Calculated properties

formula; symmetry; system; theory; remark; result; expt.
TiS; P63/mmc; -0.8% biaxial strain in the (10-10) plane; r²SCAN; -; "unit-cell edge length c 6.364 Å; crystal density 4.510 g/cm3; average nearest-neighbor distance 2.465 Å; minimum first-shell coordination distance d_min of S 2.465 Å; longest S–neighbour distance in the first coordination sphere 2.474 Å; strain component in the direction normal to (10-10) 0.851 %"; "unstrained TiS (NiAs type, P63/mmc): a = 3.299, c = 6.38 Å (298 K); unstrained TiS (P63/mmc): density 4.46 g/cm³"
rhombohedral arsenic(III) telluride; -; -; rVV10; -; atomic volume 30 Å³ per atom; As2Te3 (C2/m): volume 28.25 Å³/atom (diffraction)
Nb2ZnC; P63/mmc; +2% biaxial strain in the (10-10) plane, other dimensions held; r²SCAN; -; "N(E) within ~0.2 eV of E_F 0.354 states/eV per atom; elastic strain energy 13.24 meV/atom; ⟨σ_∥⟩ (tension positive) 7.026 GPa"; -
Be1 S2 Zn1; I-42d; -; GGA-PBEsol; -; static dielectric constant 8; -
dilithium peroxide; P4_2/mnm; +1.6% uniaxial strain along [100]; GGA-PBEsol; -; atomic volume 10 Å³ per atom; unstrained LiO (P63/mmc): volume 8.37 Å³/atom (diffraction)
S1 Sb2 Se1 Te1; P2_1/m; -; rVV10; -; atomic volume 30 Å³ per atom; -
Ca2SnTe3; Immm; -2% uniaxial strain along [010]; GGA-PBEsol; doubtful; static dielectric constant 34; -
La2TeSeH2; P-6m2; -; PET-MAD-S 1.6 (machine-learned potential); -; atomic volume 22 Å³ per atom; -
Al4 Ga1 P3 Se3; Pmm2; -; r²SCAN; -; m_e* 0.41 m0; -
Au1 In1 Ir1 Zr1; F-43m; -; r²SCAN; -; "N(E) within ~0.2 eV of E_F 0.587 states/eV per atom; Fermi velocity averaged over the Fermi surface 5.057 10⁵ m/s"; -
PdNiGa; P4/nmm; -; PET-OMat-S (machine-learned potential); -; bulk modulus 149 GPa; -
Ba2ZrTiO6; Fm-3m; -0.75% uniaxial strain along [111]; MACE-MPA-0 (machine-learned potential); -; atomic volume 14 Å³ per atom; -
RbLiSO4; F-43m; -; SCAN0; -; computed direct gap E_g,dir 7.781 eV; -
Ni1 Sb2 Zn1; P-3m1; -; r²SCAN; -; "basal-plane ρλ 14.71 10⁻¹⁶ Ω m²; ρ_0 × λ (∥ c) 17.03 10⁻¹⁶ Ω m²"; -
Y2TiInN; P4/mmm; -; SevenNet-0 (machine-learned potential); -; heat of formation -1.0 eV/atom; -
TaNb3; P2/m; -; PET-MAD-S 1.6 (machine-learned potential); -; atomic volume 18 Å³ per atom; -